Benchmark for PbBi6Te10 (R-3m)

Volume. In the lab it is 33.75 Å³/atom (diffraction). Calculations give 34.9 Å³/atom with PET-MAD-S 1.6+D3(BJ) (machine-learned potential), 34.88 Å³/atom with r2SCAN+rVV10, 33.72 Å³/atom with PET-OMat-S+D3(BJ) (machine-learned potential), 33.32 Å³/atom with DFT (LDA), 33.49 Å³/atom with PBE+D3(BJ), 32.37 Å³/atom with HSE06+D3 and 30.41 Å³/atom with GFN1-xTB (tight binding).

Lattice constant a. Measurements give 4.406 Å (trigonal). Calculations give 4.403 Å with PBE+D3(BJ).

Lattice constant c. In the lab it is 102.54 Å (diffraction) and 102.538 Å (powder X-ray diffraction). Calculations give 101.7 Å with PBE+D3(BJ).

Formation energy. Measurements give -333 kJ/mol, or -0.203 eV/atom (formation enthalpy, 298 K). Calculations give -0.249 eV/atom with PBE+D3(BJ), -0.242 eV/atom with PET-OMat-S+D3(BJ) (machine-learned potential), -0.279 eV/atom with HSE06+D3, -0.296 eV/atom with r2SCAN+rVV10 and -0.249 eV/atom with DFT (LDA).